Simulation summary

| Compound | Space group | Case | experiment | Theory | Remark | Highest Γ-point phonon frequency [cm-1] |
|---|---|---|---|---|---|---|
| BaNi₃Cu₂ | P6/mmm, hexagonal | - | - | MACE-MPA-0 (machine-learned potential) | without LO-TO splitting | 227 |
| V₄InSiC₂ | P6̄m2, hexagonal | - | - | PBEsol | without LO-TO splitting | 698 |
| MnV₂O₄ | Fd3̄m, cubic | on the lattice of ZnV2O4 | - | PBEsol | without LO-TO splitting | 646 |
| CsFeF6 | R-3m | on the lattice of CsOsF6 | - | r2SCAN | without LO-TO splitting | 677 |
| Cd₃Se₂Te | P3m1, trigonal | +3% biaxial strain in the (0001) plane | - | HSE06 | without LO-TO splitting | 189 |
| ZnPbF₆ | R3̄, rhombohedral | +1% uniaxial strain along [1-100] | - | MACE-MPA-0 (machine-learned potential) | without LO-TO splitting | 499 |
| C6N4 | P21/c | - | - | r2SCAN+D3(BJ) | without LO-TO splitting | 2333 |
| ZnSnBi₂ | I4̄2d, tetragonal | - | - | PET-OMat-S (machine-learned potential) | without LO-TO splitting | 160 |
| L12 MnNi3 | Pm-3m | - | - | HSE06 | without LO-TO splitting | 290 |
| TaNbO2Br4I2 | Cm | - | - | rVV10 | without LO-TO splitting | 425 |
| In3GaAs4 | P-4m2 | - | - | PBEsol | without LO-TO splitting | 239 |
| YPt₃P | P4mm, tetragonal | - | - | PBEsol | without LO-TO splitting | 457 |
| NbVB8 | C2/m | at 12 GPa | - | CHGNet 0.3.0 (machine-learned potential) | without LO-TO splitting | 921 |
| CaCd₂ZnS₄ | R3m, rhombohedral | on the lattice of CaCd2ZnSe4 | - | HSE06 | without LO-TO splitting | 293 |
| Cs2Sr2PBi | P4mm | - | - | PBEsol | without LO-TO splitting | 179 |
| Mg2Zn2S3Te | R3m | -0.75% biaxial strain in the (0001) plane | - | r2SCAN | without LO-TO splitting | 399 |
| La₂Ag₂O₅ | C2/m, monoclinic | - | - | PBEsol | without LO-TO splitting | 566 |
| β1-Cu₃Al | Fm3̄m, cubic | -1.5% uniaxial strain along [111] | - | PBEsol | without LO-TO splitting | 318 |
| strontium hexafluorogermanate (SrGeF₆) | Fm3̄m, cubic | - | - | r2SCAN | without LO-TO splitting | 661 |
| VRhCo₄ | F4̄3m, cubic | - | - | PBEsol | doubtful; without LO-TO splitting | 425 |
| MgLuZn | P6̄2m, hexagonal | - | - | r2SCAN | without LO-TO splitting | 262 |
| Ca₆SnSe₂S₆ | Fm3̄m, cubic | - | - | HSE06 | without LO-TO splitting | 297 |
| Hf₂PtSe₃Te₃ | Cm, monoclinic | - | - | r2SCAN+D3(BJ) | without LO-TO splitting | 214 |
| silver selenogallate (AgGaSe₂) | P4̄m2, tetragonal | +1.6% uniaxial strain along [110] | unstrained AgGaSe2 (I-42d): highest zone-centre phonon = 252.1 cm⁻¹ (polarised infrared spectroscopy) | PBEsol | without LO-TO splitting | 257 |
| MnCoNiMg | F4̄3m, cubic | - | - | r2SCAN | without LO-TO splitting | 342 |
| TaV₂C₂ | R3̄m, rhombohedral | - | - | r2SCAN | without LO-TO splitting | 638 |
| Te₄Sb₃AsBr₄ | Cm, monoclinic | - | - | r2SCAN+D3(BJ) | without LO-TO splitting | 205 |
| ordered GaTe₀.₁₂₅Se₀.₈₇₅ | P3m1, trigonal | -1.5% uniaxial strain along [11-20] | - | r2SCAN+D3(BJ) | without LO-TO splitting | 310 |
| ordered Mg₀.₅Zn₀.₅Se | P3m1, trigonal | at 4.5 GPa | - | PBEsol | without LO-TO splitting | 323 |
| Au4AgSn3 | Pmm2 | +2% uniaxial strain along [001], other dimensions held | - | PET-OMat-S (machine-learned potential) | without LO-TO splitting | 161 |
| InGeCrF₆ | P3, trigonal | +0.75% uniaxial strain along [11-20] | - | r2SCAN+rVV10 | without LO-TO splitting | 574 |
| Ga₂AlP₂Sb | P3m1, trigonal | - | - | PBEsol | without LO-TO splitting | 418 |